Calculated properties

## orthorhombic BiS₃Sb (Immm), at 6 GPa
LDA results
density of electronic states g(E) within roughly 0.2 eV on either side of the Fermi level: 0.326 states/eV per atom

## rhombohedral Co₃PdSi₄ (R3), at 4 GPa
GFN1-xTB (tight binding) results
V/N: 12 Å³/atom

## monoclinic NbO₅Ta (Pm), +2.4% biaxial strain in the (001) plane, other dimensions held
PBEsol results
min. optical phonon freq. at Γ (imag. as negative): -328.5 cm-1

## hexagonal CuNi (P-6m2)
PBE results
V/N: 11 Å³/atom

## tetragonal Ba₂O₆SnTi (P4/mmm), -2% biaxial strain in the (001) plane
rigid-ion Morse (force field) results
strain-induced change in total energy: 9.130 meV atom⁻¹
average in-plane normal stress (+ tensile, − compressive): -5.631 GPa

## HgZn2Sn (F-43m), at 1 GPa
PBE+D3(BJ) results
calculated band gap: 0.0 eV

## fct FePt
r²SCAN results
net spin moment: 1.8 μB/atom
measured: net moment = 1.7 μB/atom

## trigonal MoNb₃S₇Se (P3m1)
r²SCAN+D3(BJ) results
heat of formation: -1.2 eV/atom

## rhombohedral HfO₆PbTi₂ (R32)
PBE results
density of electronic states g(E) within roughly 0.2 eV on either side of the Fermi level: 0.449 states/eV per atom
spin polarisation near the Fermi level: 50.92 %
maximum site-projected spin moment: 0.498 Bohr magnetons

## fluorite-type Al2Cu (Fm-3m), at 5 GPa
r²SCAN results
calculated band gap: 0.0 eV
measured: Al2Cu (Al2Cu type, I4/mcm) at ambient pressure: band gap = 0 eV (a metal, no gap)

## monoclinic Br₂CuI₂Sb (P2/m), at 1.5 GPa
MACE-MPA-0+D3(BJ) (machine-learned potential) results
V/N: 29 Å³/atom

## rhombohedral Bi₂GdY (R-3m)
r²SCAN results
maximum site-projected spin moment: 7.078 Bohr magnetons

## orthorhombic HfSi (Pnma), on the lattice of TiSi
PBEsol results
density of electronic states g(E) within roughly 0.2 eV on either side of the Fermi level: 0.195 states/eV per atom

## trigonal LaO₃Y (P3m1)
LDA results
remark: without LO-TO splitting
highest phonon wavenumber at q = 0 (without LO–TO splitting): 512 cm-1

## rhombohedral C₄Ti₂WZr (R-3m), +3% biaxial strain in the (0001) plane
PBEsol results
strain perpendicular to the (0001) plane: -1.910 %

## monoclinic Hf₂MoSi₂Ti (P2₁/m), +1.2% biaxial strain in the (010) plane
PBE results
cell length a: 7.018 angstrom
unit-cell edge length b: 3.522 angstrom
lattice constant c: 8.343 angstrom
crystallographic density Dx: 8.970 g/cm3
mean NN distance: 2.623 angstrom
shortest bond length from Hf to its first coordination sphere: 2.735 angstrom

## tetragonal Al₃CuFeNi₃ (P4mm)
PET-OMat-S (machine-learned potential) results
heat of formation: -0.4 eV/atom

## trigonal Mo₂NbReS₈ (P3m1), +3% biaxial strain in the (0001) plane, other dimensions held
LDA results
remark: doubtful
maximum site-projected spin moment: 0.000 Bohr magnetons

## monoclinic Mo₂SSe₇W₂ (Cm)
PBE+D3(BJ) results
V/N: 19 Å³/atom

## trigonal NbS₇SeSn₃ (P3m1), on the lattice of NbMo3S7Se
PBEsol results
density of electronic states g(E) within roughly 0.4 eV on either side of the Fermi level: 0.468 states/eV per atom

## tetragonal BaO₄W (I4₁/a), at 6 GPa
PBE results
me*: 1.68 m₀

## ZrSiC2 (P3m1)
PBE results
me*: 0.65 m₀

## tetragonal AlLa₂O₆Sc (P4/mmm)
PET-OMat-S (machine-learned potential) results
min. optical phonon freq. at Γ (imag. as negative): -109.5 cm-1

## monoclinic HfN₆Ti₄Zr (C2/m)
PBEsol results
min. optical phonon freq. at Γ (imag. as negative): 144.2 cm-1

## tetragonal NbO₆Sr₂Ti (P4/mmm)
r²SCAN results
remark: doubtful: it includes the strain energy of another functional's geometry
heat of formation: -3.3 eV/atom

## Li2Au3H6 (C2/m)
optB88-vdW results
V/N: 12 Å³/atom

## NbMoRh6 (P-6m2)
SevenNet-0 (machine-learned potential) results
remark: without LO-TO splitting
highest phonon wavenumber at q = 0 (without LO–TO splitting): 189 cm-1

## trigonal N₂ScY (P3m1)
PET-MAD-S 1.6 (machine-learned potential) results
Voigt–Reuss–Hill shear modulus: 133.5 GPa
polycrystalline Young's modulus (Hill): 315.0 GPa
second-order elastic constant C11: 333.6 GPa
second-order elastic constant C12: 77.98 GPa
second-order elastic constant C13: 73.88 GPa
second-order elastic constant C33: 357.2 GPa

## ordered Sn₀.₅Ge₀.₅S, sheet, +0.75% uniaxial strain in its plane, at right angles to a shortest lattice vector
rev-vdW-DF2 results
electron affinity (EA): 4.0 eV

## orthorhombic BaMn₂O₅Sr (Pmc2₁), spins ferromagnetic
PBE results
cell length a: 3.850 angstrom
unit-cell edge length b: 5.704 angstrom
lattice constant c: 11.29 angstrom
crystallographic density Dx: 5.554 g/cm3
mean NN distance: 2.106 angstrom

## AgIn2Sn2 (I4/mmm), +1% uniaxial strain along [110]
PET-OMAD-S (machine-learned potential) results
V/N: 24 Å³/atom

## VW2N3 (Amm2), +2.25% shear strain between [010] and [100]
r²SCAN results
calculated band gap: 0.0 eV